Calculated properties

compound  symmetry  system  lab value  functional  remark  V/N [Å³ per atom]
trigonal La<sub>5</sub>YO<sub>9</sub>  No. 156  -  -  PET-OMAD-S+D3(BJ) (machine-learned potential)  doubtful: it relaxed to a cell whose proportions differ from the given one's by over 8%  15
trigonal GaBNP  No. 156  P = 4 GPa  -  vdW-DF-cx  -  12
tetragonal InGa<sub>2</sub>AlP<sub>4</sub>  No. 115  -0.5% biaxial strain parallel to (001)  -  SevenNet-0 (machine-learned potential)  -  22
monoclinic Ba<sub>3</sub>Sr<sub>3</sub>S<sub>2</sub>Se<sub>4</sub>  No. 8  -  -  GGA-PBEsol  -  31
rhombohedral Ti<sub>3</sub>NbC<sub>4</sub>  No. 166  -  -  optB88-vdW  -  10
trigonal Al<sub>2</sub>PAs  No. 156  -  -  HISS  -  21
rhombohedral GaAl<sub>3</sub>SbAs<sub>3</sub>  No. 160  -  -  SCAN+rVV10  -  24
tetragonal Ti<sub>3</sub>Pt<sub>4</sub>  No. 139  -  -  GGA-PBEsol  -  16
rhombohedral SnB  No. 160  -  -  GGA-PBEsol  -  16
tetragonal HfPtPdZn  No. 119  -  -  AM05  -  15
beta-trisilicon tetranitride  -  P = 3 GPa  Si3N4 (P63/m) at ambient pressure: volume 10.39 Å³/atom (150 K, diffraction)  GFN1-xTB (tight binding)  -  11
Zn3SeTe2  I-4m2  -  -  PET-MAD-S 1.6+D3(BJ) (machine-learned potential)  -  26